First-principles data

compound; symmetry; system; theory; remark; result; observed
InMg; R3̄m; -; DFT-PBEsol; -; volume 23.0 Å³ per atom; InMg (P4/mmm): volume = 23.03 Å³/atom (diffraction)
Cd₉TeSe₈; Cm; close pair; Stillinger-Weber (force field); -; interaction energy of the pair (negative for attraction) 0.001 eV; -
zinc-blende gallium(III) antimonide; -; -; DFT (LDA); -; volume 27.8 Å³ per atom; -
AlIn₂NSb₂(100) surface; I4̄m2; 8.2 Å film; DFT-PBEsol; -; surface energy 0.40 J/m²; -
NbTa₃S₈; P3̄m1; sheet, 2 layers; r2SCAN+D3(BJ); doubtful; density of states within about 0.2 eV of the Fermi level 0.481 states/eV per atom; -
cuprostibite (dicopper antimonide); -; (001) facet, 18.4 Å film; DFT-PBE; -; work function 4.41 eV; -
Sn₃HfS₈; R3̄m; P dopant on a S site (P_S) (next to 3 Sn), 1 in 32; DFT-r2SCAN; -; "calculated widest gap near the Fermi level 0.654 eV; calculated gap between filled and empty levels 0.654 eV"; -
ε-FeSi-type nickel monosilicide(001) surface; -; 11.3 Å film; DFT-PBEsol; doubtful: it includes the strain energy of another functional's geometry; surface energy 1.12 J/m²; -
Na14Mn2O9; P-3; neutral Na vacancy (site 3 of 3), 25-atom cell; DFT-r2SCAN; doubtful: the result may have an error that comes from the set-up or the analysis; mean outward shift of the defect site's first shell of neighbours -0.061 Å; -
CsY; -; (10-10) film, about 8 Å thick, with K for the outermost Cs; DFT-PBEsol; -; work function 2.41 eV; -
antifluorite dilithium selenide(111) surface; Fm3̄m; 13.7 Å film; DFT-PBEsol; -; "mean distance to the nearest neighbour 2.552 Å; distance between the film's outermost nuclei 11.69 Å; shortest distance between two atoms 2.518 Å"; -
rutile-type rhodium(IV) oxide(110) surface; -; 9.5 Å film; r2SCAN+rVV10; -; calculated band gap 0.00 eV; -
SnGe₂Te₃; Cm; -; DFT-PBE; -; energy of formation -0.15 eV per atom; -
HfTa2Ge2Si4; C222; (001) surface, 6.7 Å film; DFT-PBEsol; -; "mean distance to the nearest neighbour 2.641 Å; distance between the film's outermost nuclei 4.728 Å; shortest distance between two atoms 2.593 Å"; -
cristobalite-type boron orthophosphate; I4̄; neutral B vacancy defect (Vac_B), 48-atom cell; DFT-PBE; -; "net spin moment of the cell 3 μB; largest spin moment on one atom 0.415 μB"; -
CdSnPBi; R3m; -; DFT-PBE; doubtful; density of states within about 0.2 eV of the Fermi level 0.050 states/eV per atom; -